HISS gives Ni5AuSn2 [#38] a calculated energy band gap of 0.00 eV. DFT (r2SCAN) predicts that AlBN2 [#115] (biaxially strained by -0.75% in the (110) plane) (remark: without LO-TO splitting) has a highest phonon wavenumber at q = 0 (without LO–TO splitting) of 959 cm-1. hybrid DFT (HSE06) gives Cs2KCuF6 [#225] (biaxially strained by -1.6% in the (111) plane) a calculated energy band gap of 4.19 eV. PET-OMAD-S (machine-learned potential) predicts that Mo2AuC [#160] has a minimum optical phonon frequency ω_min at the Γ point (imaginary modes negative) of 88.22 cm-1. Tersoff (force field) gives Ge3Si2 [#166] (biaxially strained by +4.5% in the (0001) plane) an atomic volume of 23.1 Å^3/atom. DFT (PBEsol) gives Au4Ag2ZnCd [#139] an atomic volume of 16.8 Å^3/atom. rev-vdW-DF2 predicts that MgSiO3 (magnesium metasilicate) [#51] (remark: without LO-TO splitting) has a highest phonon wavenumber at q = 0 (without LO–TO splitting) of 1093 cm-1. As measured, MgSiO3 (R-3) has a highest zone-centre phonon of 802 cm⁻¹ (powder, 293 K, Raman spectroscopy). optPBE-vdW predicts that LaRu2 [#227] (using the LaCo2 cell parameters) (remark: without LO-TO splitting) has a highest phonon wavenumber at q = 0 (without LO–TO splitting) of 336 cm-1. SevenNet-l3i5 (machine-learned potential) gives Hf2AlN [#71] an atomic volume of 15.6 Å^3/atom. SevenNet-l3i5 (machine-learned potential) predicts that FeRhNi [#107] (remark: doubtful: it relaxed to a cell whose proportions differ from the given one's by over 8%; without LO-TO splitting) has a highest phonon wavenumber at q = 0 (without LO–TO splitting) of 409 cm-1. MEAM (force field) gives B19 VPt [#51] (+1.5% strain applied along the [001] axis) a minimum optical phonon frequency ω_min at the Γ point (imaginary modes negative) of 85.58 cm-1. r2SCAN+D3(BJ) gives AuO2F6 [P-1] a largest on-site spin moment of 0.342 μB. hybrid DFT (HSE06) gives BaPdAg2 [#166] a calculated energy band gap of 0.00 eV. TPSSh gives HfSi2C3 [#25] a calculated energy band gap of 0.83 eV. rev-vdW-DF2 predicts that GeNb2GaSb2 [#115] has a DOS within ~0.2 eV of EF of 0.366 states/eV per atom. hybrid DFT (HSE06) gives Fe2Co4AlGaC2 [I4/mmm] (remark: doubtful) an E_form of -0.02 eV/atom. r2SCAN+rVV10 gives Ni2Cd3 [P-3m1] (on the lattice of Pd2Cd3) a DOS within ~0.2 eV of EF of 0.613 states/eV per atom. WC gives Cu4SnBi [#216] a minimum optical phonon frequency ω_min at the Γ point (imaginary modes negative) of 90.60 cm-1. LDA (VWN) gives Nb3WMo4 [#123] a DOS within ~0.2 eV of EF of 0.557 states/eV per atom. PET-MAD-S 1.6 (machine-learned potential) gives Ga5Sb3Se3 [Pmm2] an E_form of -0.41 eV/atom. DFT (PBEsol) predicts that KRbGeAs2 [#46] (remark: doubtful) has a mean electronic dielectric constant ε∞ of 7.102 and an orientationally averaged refractive index in the long-wavelength limit of 2.665. PET-OMat-S (machine-learned potential) gives CdGa2Se3Te [P1] an atomic volume of 28.8 Å^3/atom. rev-vdW-DF2 predicts that YAu2 [I4/mmm] (on the lattice of HfAu2) has a calculated energy band gap of 0.00 eV. r2SCAN-L predicts that CaPtN [#123] has an atomic volume of 16.6 Å^3/atom.